rock salt HfN (Fm-3m, No. 225) by PW91 (remark: without LO-TO splitting) => highest optical phonon frequency at Γ 486 cm⁻¹
tetragonal ordered Sc0.5Ga0.5N (P4/mmm, No. 123) by DFT (PBEsol) (remark: without LO-TO splitting) => highest optical phonon frequency at Γ 552 cm⁻¹
rhombohedral KYO2 (R-3m, No. 166) by DFT (PBE) (remark: without LO-TO splitting) => highest optical phonon frequency at Γ 459 cm⁻¹
B2 MgAu (Pm-3m), -3% biaxial strain in the (111) plane by EAM (force field) (remark: without LO-TO splitting) => highest optical phonon frequency at Γ 296 cm⁻¹
rhombohedral Al2O3 (R3m, No. 160) by PW91 (remark: without LO-TO splitting) => highest optical phonon frequency at Γ 828 cm⁻¹ [lab value: Al2O3 (corundum, R-3c): highest zone-centre phonon = 751 cm⁻¹ (ceramic, Raman backscattering)]
rhombohedral ZnGeN2 (R3m, No. 160), ε_biax = +1.6% in the (0001) plane, all other strains zero by DFT-LDA (remark: without LO-TO splitting) => highest optical phonon frequency at Γ 762 cm⁻¹ [lab value: unstrained ZnGeN2 (Pna21): highest zone-centre phonon = 785.9 cm⁻¹ (single crystal, polarized micro-Raman)]
trigonal Ga3NPAs (P3m1, No. 156) by DFT (PBEsol) (remark: without LO-TO splitting) => highest optical phonon frequency at Γ 565 cm⁻¹
trigonal FeRhNi2 (P3m1, No. 156) by MACE-MPA-0 (machine-learned potential) (remark: without LO-TO splitting) => highest optical phonon frequency at Γ 265 cm⁻¹
cubic RuCu2Al (F-43m, No. 216) by DFT (PBE) (remark: without LO-TO splitting) => highest optical phonon frequency at Γ 298 cm⁻¹
AlLi (P-6m2), on the lattice of AlZn by DFT (PBE) (remark: without LO-TO splitting) => highest optical phonon frequency at Γ 401 cm⁻¹
cubic perovskite SrNbO3, uniaxially strained by -1.5% along [110], zero transverse strain by DFT (PBE) (remark: without LO-TO splitting) => highest optical phonon frequency at Γ 612 cm⁻¹
cubic HfSiO4 (F-43m, No. 216) by DFT (PBE) (remark: without LO-TO splitting) => highest optical phonon frequency at Γ 1055 cm⁻¹ [lab value: HfSiO4 (I41/amd): highest zone-centre phonon = 1022 cm⁻¹ (powder, Raman spectroscopy)]
trigonal Zn2HgS2Se (P3m1, No. 156) by MACE-MPA-0 (machine-learned potential) (remark: without LO-TO splitting) => highest optical phonon frequency at Γ 296 cm⁻¹
wurtzite InSb, +0.8% isotropic strain within the (0001) plane by DFT (PBE) (remark: without LO-TO splitting) => highest optical phonon frequency at Γ 162 cm⁻¹ [lab value: unstrained InSb (zinc blende, F-43m): highest zone-centre phonon = 180 cm⁻¹ (Raman spectroscopy)]
tetragonal ordered In0.75Al0.25 (P4/mmm, No. 123) by WC (remark: without LO-TO splitting) => highest optical phonon frequency at Γ 185 cm⁻¹
HfTaSi2 (R-3m) by PET-OMat-S (machine-learned potential) (remark: without LO-TO splitting) => highest optical phonon frequency at Γ 390 cm⁻¹